Computed values

According to r²SCAN, GaSb$_{3}$O$_{6}$ (space group P-1, No. 2) has a shear modulus of 21 GPa and a Young's modulus (Y) of 51 GPa.

According to r2SCAN+U+rVV10, a (010) slab of barium cuprate (BaCuO$_{2}$) (space group Cmcm, No. 63) has an ionization energy of 3.07 eV.

At the a learned potential, on slabs that it relaxed and DFT didn't level, Ba$_{4}$La$_{2}$Fe$_{3}$GaO$_{12}$F$_{2}$ (space group Pmma, No. 51) shows an area-weighted surface energy of the Wulff shape (MLIP-relaxed slabs, no DFT relaxation) of 0.77 J/m^2, a Wulff area fraction of the main facet family from slabs relaxed with a machine-learning potential but not with DFT of 56 %, a flatness of the Wulff polyhedron based on surface slabs relaxed only with a machine-learned force field of 2.47, a Wulff shape elongation (MLIP-relaxed slabs, no DFT relaxation) of 1.01 and a Wulff shape sphericity (MLIP-relaxed slabs, no DFT relaxation) of 0.78.

According to r²SCAN, Sr$_{2}$TaN$_{3}$ (space group Cmcm, No. 63) has a formation enthalpy of -1.31 eV per atom.

At the r²SCAN level, KSrHfTaN$_{4}$ (space group P2/m, No. 10) shows a ⟨γ⟩_Wulff of 0.80 J/m^2, a Wulff area ratio A$_{hkl}$/A$_{total}$ for the dominant form of 58 %, a flatness of the equilibrium crystal habit of 1.2, a degree of sphericity of the equilibrium crystal habit of 0.85 and a nanoparticle formation energy (size 5 nm) of -1.205 eV per atom.

According to r2SCAN+rVV10, K$_{2}$MgTiO$_{4}$ (space group Pca2$_{1}$, No. 29) has a mass density of 2.83 g/cm3, a decomposition energy (negative if stable) of 45 meV atom⁻¹ and a cohesive energy of the solid of 5.23 eV per atom.

According to r2SCAN+U, scaled to measurement, Cd1 I4 Pb1 (space group Pnma, orthorhombic) (ion: Mn2+) has an E$_{em}$(Mn²⁺) from r²SCAN+U of 2.09 eV.

At the r²SCAN level, a (210) slab of niobium dioxide bromide (NbO$_{2}$Br) (space group P4/n, No. 85) shows a surface energy σ of 0.27 J/m^2.

At the r2SCAN+rVV10 level, Cs$_{3}$Ca$_{2}$F$_{7}$ (space group P4/mmm, No. 123) shows an incompressibility of 47 GPa.

At the r2SCAN+rVV10 level, SnSe2 (space group P-1) shows a shear modulus of 18 GPa and a Young's modulus (Y) of 46 GPa.

According to r²SCAN, La$_{3}$Ti$_{20}$N$_{30}$ (space group P2/m, No. 10) has a magnetic moment of 0.00 μ_B/atom.

At the r²SCAN level, BiTh$_{2}$TaO$_{8}$(112) surface (space group I-42m, No. 121) shows a surface energy σ of 0.86 J/m^2.

In the lab, Al2O3 (R-3c) shows a band gap of 9.0 eV. According to r²SCAN, Al2O3 (space group C2/c) has a calculated minimum direct band gap of 5.33 eV.

According to r²SCAN, Mg$_{2}$PBr (space group R-3m, No. 166) has a magnetic moment of 0.00 μ_B/atom.

According to r2SCAN+rVV10, averaged at 300 K, scandium arsenate (ScAsO$_{4}$) (space group P2$_{1}$/c, No. 14) has a direction-averaged hole mass of 2.11 m0.

At the r²SCAN level, Mo$_{6}$Ni$_{3}$GaN$_{2}$ (space group P2$_{1}$, No. 4) shows a cell volume per atom of 12.3 Å³/atom.

In the lab, SnSe (Pnma) shows a density of 6.18 g/cm³ (orthorhombic distorted rock salt, 300 K). According to rev-vdW-DF2, α-tin monoselenide (space group Pnma, No. 62) has a mass density of 6.02 g/cm3.

At the r²SCAN level, MnAuS$_{2}$ (space group R-3m, No. 166) shows a formation enthalpy of -0.61 eV per atom.

At the r2SCANh level, LiBa$_{2}$CaLaSi$_{2}$N$_{6}$ (space group Cc, No. 9) shows a cell volume per atom of 15.0 Å³/atom.

Experimentally, Ti (P63/mmc) has a density of 4.5 g/cm³ (α, hexagonal) and a cohesive energy of 470 kJ/mol (heat of atomisation). At the r²SCAN level, hexagonal close-packed titanium shows a mass density of 4.59 g/cm3, a cohesive energy of the solid of 4.67 eV per atom and a total DOS at the Fermi energy of 0.811 per eV per atom.

According to r²SCAN, ZrNi$_{4}$Sn (space group F-43m, No. 216) has a mass density of 9.11 g/cm3, a decomposition energy (negative if stable) of 29 meV atom⁻¹, a cohesive energy of the solid of 4.95 eV per atom and a total DOS at the Fermi energy of 0.82 per eV per atom.

According to r2SCAN+rVV10, the (01-1) surface of Cs8As2Se9 (space group P-1) has a semilocal IP of 3.74 eV and a χ (semilocal DFT) of 2.11 eV.

According to r2SCAN+rVV10, Ta3Ge (space group P42/n) has a cell volume per atom of 17.1 Å³/atom.

At the r²SCAN level, the (301) surface of Nb4O (space group I4/mmm) shows a work function of 3.77 eV.